| crystal | symmetry | system | theory | remark | result | experiment |
|---|---|---|---|---|---|---|
| AuThN | No. 129 | - | r²SCAN | - | modulus of rigidity (G) 21 GPa; Young's modulus of elasticity 59 GPa | - |
| Sn3Ta7O20 | No. 9 | - | r²SCAN | - | calculated density 8.32 g cm⁻³; signed distance to the hull of all other phases (positive above) 43 meV/atom; crystal binding energy relative to isolated atoms 6.81 eV atom⁻¹; DOS at the Fermi level 0.12 per eV per atom | - |
| TaNiPd4Au4 | Amm2 | - | r²SCAN | - | magnetization M 0.00 μB/atom | - |
| Li2HfO3 | No. 15 | - | HSE06 | - | calculated smallest direct gap 6.10 eV | - |
| Sr6Mg2Sb2Te5 | R-3m | - | r2SCAN+rVV10 | - | modulus of rigidity (G) 25 GPa; Young's modulus of elasticity 62 GPa | - |
| VB3 | No. 12 | (001) surface plane | r²SCAN | - | surface formation energy 1.64 J/m^2 | - |
| ordered In0.5Al0.5F2 | No. 62 | - | r²SCAN | - | calculated band gap 2.58 eV | - |
| InBrCl2 | No. 12 | - | r2SCAN+rVV10 | - | vertical energy gap from the conduction band edge to the next band up 0.69 eV; smallest energy separation to the next band among states near the valence band maximum 0.02 eV; effective hole mass m_h* along the direction of smallest mass 0.92 m_0; hole effective mass in the heaviest direction 5.09 m_0; splitting between the spin-up and spin-down valence band maxima 0.00 eV; energy separation to the next band at the valence band maximum 0.16 eV | - |
| jervisite (NaScSi2O6) | - | (110) surface plane | r²SCAN | - | VBM depth below vacuum 7.20 eV | - |
| CuAlTe2 | No. 14 | - | r2SCAN+rVV10 | - | calculated density 5.34 g cm⁻³; crystal binding energy relative to isolated atoms 3.60 eV atom⁻¹ | CuAlTe2 (chalcopyrite, I-42d): density 5.5 g/cm³ |
| Sr3SnO | No. 166 | - | the study of doping limits (r2SCAN+rVV10, against HSE06's band edges) | - | p-type pinning energy relative to the VBM -0.93 eV; n-type doping limit (E_CBM − E_F) -0.11 eV | - |
| GdV3O6 | No. 12 | - | r²SCAN | - | compression modulus 143 GPa | - |
| Ba3AgTeO6F | No. 11 | - | r²SCAN | - | magnetization M 0.00 μB/atom | - |
| cubic BAs | F-43m | - | r2SCAN+rVV10 | - | magnetization M 0.00 μB/atom | - |
| Sr2Al2O5 | No. 55 | - | r²SCAN | - | calculated band gap 3.04 eV | - |
| ScNi4Cu | No. 216 | - | r²SCAN | - | calculated density 7.78 g cm⁻³; signed distance to the hull of all other phases (positive above) 1 meV/atom; crystal binding energy relative to isolated atoms 4.68 eV atom⁻¹; DOS at the Fermi level 0.91 per eV per atom | - |
| CuPd2Te2 | No. 5 | - | r²SCAN | - | enthalpy of formation -0.25 eV atom⁻¹ | - |
| Y6Ni16Ge7 | No. 225 | - | r²SCAN | - | volume per atom 14.4 Å³ per atom | - |
| KBa6GdZr2Ti6O24 | No. 8 | - | r²SCAN | the magnetic order is undecided | maximum magnetic moment on an individual atom 6.90 μB | - |
| CsNiIr2Te6 | No. 162 | - | r2SCAN+rVV10 | - | compression modulus 26 GPa | - |
| MnCo | P4/mmm | - | r²SCAN | - | volume per atom 12.2 Å³ per atom | - |
| MgAl2O4 spinel | No. 227 | - | HSE06, of the electrons alone, at long wavelengths | - | n_max − n_min 0.000; optical index n 1.693 | refractive index 1.72 (cubic spinel, ceramic) |
| HfRe3N6 | No. 193 | - | r²SCAN | - | magnetization M 0.00 μB/atom | - |
| Co3Pt | No. 13 | - | r²SCAN | - | compression modulus 220 GPa | - |
| YOs2B2 | P4/nmm | - | r²SCAN | - | calculated density 12.13 g cm⁻³; signed distance to the hull of all other phases (positive above) 309 meV/atom; crystal binding energy relative to isolated atoms 6.78 eV atom⁻¹; DOS at the Fermi level 0.47 per eV per atom | - |
| CaSnN2 | No. 33 | - | HSE06 | - | magnetization M 0.00 μB/atom | - |
| BaCuO2 | Cmcm | (010) surface | r2SCAN+U+rVV10 | - | surface formation energy 0.67 J/m^2 | - |
| Cs2HgSnSe4 | No. 15 | - | r2SCAN+rVV10 | - | modulus of rigidity (G) 8 GPa; Young's modulus of elasticity 21 GPa | - |
| monoclinic Li2ZrO3 | C2/c | start: r²SCAN | G0W0 from r2SCAN | - | minimum direct G0W0 band gap (r2SCAN starting point) 6.33 eV; difference between the direct and fundamental band gaps (G0W0 from r2SCAN) 0.02 eV | smallest direct gap 5.5 eV (powder, UV-vis diffuse reflectance) |
| CuV4S8 | No. 216 | no spin | r²SCAN | - | volume per atom 16.8 Å³ per atom | - |
| Zn15GeF32 | No. 65 | no spin | r2SCAN+rVV10 | - | calculated density 4.93 g cm⁻³; crystal binding energy relative to isolated atoms 3.75 eV atom⁻¹ | - |
| CoPdPt2 | No. 160 | (0001) surface plane, slab: large | r²SCAN | - | *H2O adsorption energy ΔE from r2SCAN -0.34 eV | - |